r²SCAN run on CuAuNi2 [P4mm, #99], substitutional platinum on the nickel site (PtNi) (12-fold site), 1 out of 16 finished: density of states N(E) averaged over approximately E_F ± 0.4 eV = 0.763 states/eV per atom, DOS spin polarization near E_F = -60.56 %, maximum atom-resolved spin moment = 0.797 μ_B
GGA-PBEsol run on AlB2-type TaB2 [P6/mmm] finished: density of states N(E) averaged over approximately E_F ± 0.4 eV = 0.318 states/eV per atom, Hill shear modulus = 216.7 GPa, Hill Young's modulus E_H = 530.2 GPa, elastic stiffness coefficient c11 = 633.4 GPa, elastic stiffness coefficient c12 = 142.9 GPa, elastic stiffness coefficient c13 = 213.0 GPa; vs lab value: shear modulus 228 GPa (powder), Young's modulus 478 GPa (ceramic, 298 K, extrapolated to zero porosity)
HSE run on Ag25Ge2 [I4/mmm], middle pair (remark: doubtful) finished: density of states N(E) averaged over approximately E_F ± 0.4 eV = 0.217 states/eV per atom
r2SCAN+rVV10 run on RhMnHf2 [P4/mmm, #123], neutral antisite manganese on the rhodium sublattice (MnRh), simulation box of 32 atoms finished: density of states N(E) averaged over approximately E_F ± 0.4 eV = 0.558 states/eV per atom
mBEEF run on Hf3NbN4 [R-3m] (remark: doubtful) finished: density of states N(E) averaged over approximately E_F ± 0.4 eV = 0.330 states/eV per atom
r²SCAN run on MnY6As2 [P31m, #157], substitutional gallium on the arsenic site (GaAs), 1 out of 6 finished: density of states N(E) averaged over approximately E_F ± 0.4 eV = 0.562 states/eV per atom, DOS spin polarization near E_F = 26.77 %, net spin magnetic moment per cell = 3.413 μ_B, maximum atom-resolved spin moment = 3.841 μ_B
r2SCAN+SOC run on Sn3ZnPd4La4 [Pm, #6] finished: density of states N(E) averaged over approximately E_F ± 0.4 eV = 0.562 states/eV per atom
r2SCAN+SOC run on RhZr6Sb2 [P31m, #157], neutral antisite rhodium on the antimony sublattice (RhSb), simulation box of 27 atoms finished: density of states N(E) averaged over approximately E_F ± 0.4 eV = 0.835 states/eV per atom